{"compound": "Br₃Ca₃P", "space_group": "Pm3̄m", "system": "uniaxial ε_[001] = -1.5%, ε⊥ = 0", "method": "WC", "theoretical direct gap Eg,dir [eV]": 1.534}
{"compound": "LaAgMo₂O₈ (silver lanthanum molybdate)", "space_group": "I4̄", "method": "DFT-HSE06", "theoretical E_gap [eV]": 4.01}
{"compound": "AgAsSc₂Se₂", "space_group": "I4̄m2", "method": "BEEF-vdW", "ΔEf [eV/atom]": -0.96}
{"compound": "c-boron nitride", "system": "ε_[001] = +1.2%, uniaxial", "method": "PET-MAD-S 1.6 (machine-learned potential)", "E_strain [meV per atom]": 1.781, "uniaxial stress (tension positive) [GPa]": 8.055}
{"compound": "KNbO2", "space_group": "R3m", "method": "LDA (VWN)", "average electron effective mass [mₑ]": 1.03}
{"compound": "Co-Pd compound CoPd₅", "space_group": "P6̄2m", "system": "(101̄0) in-plane biaxial strain of +1.5%", "method": "DFT (LDA)", "net magnetization [μ_B/atom]": 0.64}
{"compound": "CdSe₂Sn₂Te", "space_group": "P3m1", "method": "r2SCAN+SOC", "DOS near EF (about ±0.2 eV) [states/eV per atom]": 0.025}
{"compound": "AsIn₄PSb₂", "space_group": "R3m", "system": "under 2 GPa", "method": "DFT-PBEsol", "remark": "without LO-TO splitting", "maximum zone-center phonon frequency (no LO-TO splitting) [cm^-1]": 303}
{"compound": "Al₅N₃O₃", "space_group": "Pmm2", "method": "r2SCAN50", "theoretical E_gap [eV]": 8.44}
{"compound": "AlBP2", "space_group": "R3m", "system": "-1% uniaxial strain along [0001]", "method": "DFT-PBEsol", "mean atomic volume [A^3/atom]": 15.7}
{"compound": "AsB₄PSb₂", "space_group": "R3m", "system": "ε_[112̄0] = -1%, uniaxial", "method": "DFT-HSE06", "lattice parameter a [Å]": 3.495, "c-axis lattice parameter [Å]": 34.41, "theoretical density [g/cc]": 5.405, "mean nearest-neighbour distance [Å]": 2.066, "shortest Sb nearest-neighbour distance [Å]": 2.175, "d_max from Sb to its first coordination shell [Å]": 2.279}
{"compound": "MgCu2VTe4", "space_group": "I-42m", "method": "PET-OMat-S (machine-learned potential)", "ΔEf [eV/atom]": -0.25}
{"compound": "B₂CaO₆Si", "space_group": "R3̄", "system": "(112̄0) in-plane biaxial strain of +1%", "method": "DFT-PBEsol", "E_strain [meV per atom]": 1.700, "mean biaxial stress (tension positive) [GPa]": 2.850}
{"compound": "C₄Mo₂SiTi", "space_group": "P3m1", "method": "SevenNet-0 (machine-learned potential)", "remark": "doubtful: it relaxed to a cell whose proportions differ from the given one's by over 8%", "c44 [GPa]": 8.89, "Poisson's ratio (Voigt–Reuss–Hill average)": 0.445, "aggregate compressional wave velocity VP [km/s]": 6.826, "shear sound speed (polycrystalline) [km/s]": 2.146, "Debye temperature from elastic wave velocities [K]": 315.2}
{"compound": "Sr-Ir-Zn compound Sr₂IrZn", "space_group": "Amm2", "method": "DFT-PBEsol", "ΔEf [eV/atom]": -0.21}
{"compound": "As₃B₄Ga₂Sb₃", "space_group": "P3m1", "system": "+2% (0001) biaxial strain, out-of-plane dimension fixed", "method": "PET-OMat-S (machine-learned potential)", "E_strain [meV per atom]": 9.539, "mean biaxial stress (tension positive) [GPa]": 3.776}
{"compound": "silicon-III", "system": "(001) in-plane biaxial strain of -1.6%", "measured": "unstrained Si (Ia-3): volume 18.26 Å³/atom (diffraction)", "method": "Stillinger-Weber (force field)", "mean atomic volume [A^3/atom]": 17.6}
{"compound": "Li3Te2", "space_group": "P-3m1", "method": "DFT-HSE06", "remark": "without LO-TO splitting", "maximum zone-center phonon frequency (no LO-TO splitting) [cm^-1]": 335}
{"compound": "Ba-Cu compound BaCu₂", "space_group": "Fd3̄m", "method": "DFT-PBEsol", "compression modulus [GPa]": 53}
{"compound": "Sc2CrN3", "space_group": "C2/m", "method": "DFT-PBEsol", "lattice parameter a [Å]": 13.35, "lattice constant b [Å]": 3.095, "c-axis lattice parameter [Å]": 6.112, "theoretical density [g/cc]": 4.971, "mean nearest-neighbour distance [Å]": 2.104, "lattice parameter β (conventional cell) [°]": 103.3}
{"compound": "Ti-Ta-Al compound Ti₂TaAl₃", "space_group": "Pmmm", "method": "r2SCAN-L", "theoretical E_gap [eV]": 0.00}
{"compound": "strontium gold zinc silicide (Sr₂Au₂ZnSi₅)", "space_group": "Amm2", "method": "mBEEF", "mean atomic volume [A^3/atom]": 19.5}
{"compound": "SrPbP", "space_group": "P4/nmm", "method": "HSE12s", "c33 [GPa]": 86.69, "c44 [GPa]": 19.82, "Poisson's ratio (Voigt–Reuss–Hill average)": 0.255, "aggregate compressional wave velocity VP [km/s]": 3.507, "shear sound speed (polycrystalline) [km/s]": 2.011, "Debye temperature from elastic wave velocities [K]": 214.0}
{"compound": "Ni6In2N", "space_group": "Fm-3m", "method": "DFT-PBEsol", "Voigt–Reuss–Hill shear modulus [GPa]": 59.12, "Young's modulus (Voigt–Reuss–Hill average) [GPa]": 160.0, "c11 [GPa]": 234.2, "c12 [GPa]": 155.7, "c44 [GPa]": 77.81, "Poisson's ratio (Voigt–Reuss–Hill average)": 0.353}
{"compound": "BiN2F5", "space_group": "Immm", "method": "G0W0+BSE", "lowest direct exciton binding energy [eV]": 3.549, "EX (lowest bright state) [eV]": 4.176, "589 nm refractive index with excitonic contributions included": 1.458}
{"compound": "BiCu₂LaO₂Se₂", "space_group": "P4mm", "method": "DFT-r2SCAN", "remark": "without LO-TO splitting", "maximum zone-center phonon frequency (no LO-TO splitting) [cm^-1]": 430}
{"compound": "PtSe₄SnTe₄Zr₂", "space_group": "Cm", "method": "rev-vdW-DF2", "remark": "doubtful: it includes the strain energy of another functional's geometry", "enthalpy of mixing ΔH_mix from the Pm end members ZrPtSe₂Te₂ and ZrSnSe₂Te₂ [meV per atom]": 14.78}
{"compound": "Br₂ClHK₄", "space_group": "P2/m", "system": "(001) in-plane biaxial strain of +0.75%", "method": "M06-SX", "theoretical direct gap Eg,dir [eV]": 5.180}
{"compound": "Li2Tl2STe2Se", "space_group": "C2", "method": "DFT-r2SCAN", "ΔEf [eV/atom]": -0.65}
{"compound": "zinc-blende cadmium sulfide", "system": "ε_[111] = +2.4%, uniaxial", "measured": "unstrained CdS (cubic, F-43m): band gap 2.41 eV", "method": "DD-r2SCANH", "theoretical E_gap [eV]": 2.53}
{"compound": "InGaBAlP4", "space_group": "Pm", "method": "MACE-MPA-0 (machine-learned potential)", "lowest ω_opt(Γ) (< 0 if imaginary) [cm^-1]": 67.62}
{"compound": "Sc-Pt-Ir compound Sc₄PtIr₃", "space_group": "I4/mmm", "method": "DFT-HSE06", "theoretical E_gap [eV]": 0.00}